r²SCAN+U predicts that AgMnO2 (Cmcm, orthorhombic) has a net magnetic moment μ of 0.00 μB per atom.

r²SCAN+rVV10 gives C22H30O4S2Si2 (P-1, triclinic) an effective hole mass along a direction tilted 13° from the normal to the b–c plane of 30 m_0.

DFT-r2SCAN gives Mg2AsH (P21/m, monoclinic) a nearest-neighbour bond length d(Mg–H) of 1.80 Å and a nearest-neighbour bond length d(Mg–As) of 2.63 Å.

r²SCAN+SOC predicts that LiPb2B5O10 (P21/m) has a hole-band spin splitting of 0.00 meV, a VB spin-splitting coefficient α of 0.00 eV Å, a CB spin splitting of 0.00 meV and a conduction-band spin-splitting coefficient α of 0.00 eV Å.

r²SCAN+U predicts that FeVO4 (Cmcm) has a Néel point of 33 K, a T_ord (mean field) of 86 K, a Curie-Weiss temperature θCW of -105 K, a total magnon bandwidth W_mag of 8.2 meV, a fastest spin-wave speed of 3.4 km/s and a minimum spin-wave velocity of 1.1 km/s. When FeVO4 (P-1) is measured, the Néel temperature is 22 K (for Fe, of the Fe moments, by heat capacity and magnetic susceptibility, on a polycrystal).

DFT-r2SCAN predicts that Pt9Ag3B5 (P-62m, hexagonal) has a heat of formation of -0.15 eV atom⁻¹.

DFT-r2SCAN predicts that ZnGa12Al7 (R-3, rhombohedral) has an elastic modulus c11 of 72.2 GPa, an elastic modulus c12 of 64.4 GPa, an elastic modulus c13 of 53.5 GPa, an elastic modulus c33 of 50.9 GPa, an elastic modulus c44 of 6.8 GPa and an elastic modulus c14 of 5.4 GPa.

DFT-r2SCAN predicts that TiPd2Pt (Cmcm, orthorhombic) has an ε2 at 0.5 eV excluding the intraband (Drude) term of 14, an ε2 at 0.75 eV excluding the intraband (Drude) term of 23, an ε2 at 1 eV excluding the intraband (Drude) term of 33, an ε2 at 1.25 eV excluding the intraband (Drude) term of 42, an ε2 at 1.5 eV excluding the intraband (Drude) term of 48 and an ε2 at 2 eV excluding the intraband (Drude) term of 42.

DFT-r2SCAN gives CeAsSe (Pnma) an average interband dielectric loss factor ε″ over the 800–2500 nm band of 3.2.

DFT-HSE06 gives Sr2CoGaO5 (Cmc21, orthorhombic) a calculated minimum direct band gap of 3.31 eV.

DFT-r2SCAN gives CaZn3O4 (Cm) a mean Bader effective charge QB of Ca of 1.52 e, a mean Bader effective charge QB of Zn of 1.26 e and a mean Bader effective charge QB of O of -1.32 e.

DFT-r2SCAN predicts that Ba6Ga5 (Immm, orthorhombic) has a V/N of 37.2 Å^3/atom.